According to MACE-MPA-0 (machine-learned potential), Ga2AlPAs2 in P3m1 (+2.4% [0001] uniaxial strain) has a mean atomic volume of 22.9 A^3/atom. According to rev-vdW-DF2, TiPbS2Se2 in P3m1 (+1.5% biaxial strain in the (0001) plane) has a mean atomic volume of 23.5 A^3/atom. According to DFT (r2SCAN), Co2FeSi in Fm-3m (remark: doubtful) has an average DOS within approximately ±0.2 eV of the Fermi level of 0.189 states/eV per atom and a DOS spin polarization near E_F of 50.32 %. According to PET-OMat-S (machine-learned potential), a sheet of Ga2SeTe2 (on the lattice of Sc2SeTe2) has a lowest optical phonon frequency at Γ (imaginary shown as negative) of -104.9 cm-1. According to rSCAN, PtAu in Fd-3m has an average DOS within approximately ±0.4 eV of the Fermi level of 0.572 states/eV per atom. At the PET-MAD-S 1.6 (machine-learned potential) level, alpha-WO3 in P4/nmm (+3% [110] uniaxial strain) (remark: without LO-TO splitting) shows a top zone-centre optical mode of 973 cm-1. At the DFT (PBE) level, Co4GeSi3 in P21 (under 10 GPa) shows a mean atomic volume of 10.8 A^3/atom. According to HSE06@PBE, Y2Ga2AlInN6 in P1 (uniaxially strained by +1.5% along [001], zero transverse strain) has a calculated minimum direct band gap of 3.464 eV. When Ge2TeSe (alloy, R3m) is measured, the bulk modulus is 43 GPa (synchrotron powder XRD in a diamond anvil cell). At the rVV10 level, Ge2TeSe in Pmc21 shows a bulk modulus of 25 GPa. At the PBE+D3(BJ) level, Mo4S5Se3 in P3m1 (biaxial ε_∥ = +1.2%, (0001) plane) shows an energy relative to the unstrained structure of 3.870 meV per atom and a mean in-plane normal stress in the tension-positive convention of 2.971 GPa. At the PET-OMat-S+D3(BJ) (machine-learned potential) level, Y2In3N5 in R-3m shows a mean atomic volume of 13.4 A^3/atom. According to DFT (r2SCAN), Cd4ZnHgTe6 in Pm (+1.5% [010] uniaxial strain) has an a-axis lattice constant of 7.895 Å, a b of 4.650 Å, a unit-cell parameter c of 11.21 Å, a density of 5.979 g cm⁻³, a mean nearest-neighbour (NN) spacing of 2.779 Å and a shortest Te–neighbor distance in the first coordination shell of 2.659 Å. According to DFT (PBE), a sheet of In3GaTe4 (in-plane ε_xx = ε_yy = +4.5%) has an average in-plane stress (tensile positive) of 2.036 N/m. According to DFT (PBEsol), SnSi5Ge6 in Cm (-0.5% [010] uniaxial strain) (remark: doubtful: the gap is so narrow that the bands may be inverted) has a directionally averaged hole effective mass (harmonic mean) of 0.121 m_e. Measurements on ZnMg (phase not stated) find a band gap of 0 eV (metallic, no gap). At the DFT (PBEsol) level, ZnMg in P4/mmm shows a calculated bandgap energy of 0.00 eV. Experiment gives KNbO3 (Amm2) a formation enthalpy of -1336 kJ/mol (orthorhombic perovskite, powder, 298 K, oxide melt solution calorimetry with thermochemical cycle). According to DFT (PBE), KNbO3 in Amm2 (input structure: Amm2 (No. 38)) has a formation energy from the elements of -2.56 eV atom⁻¹.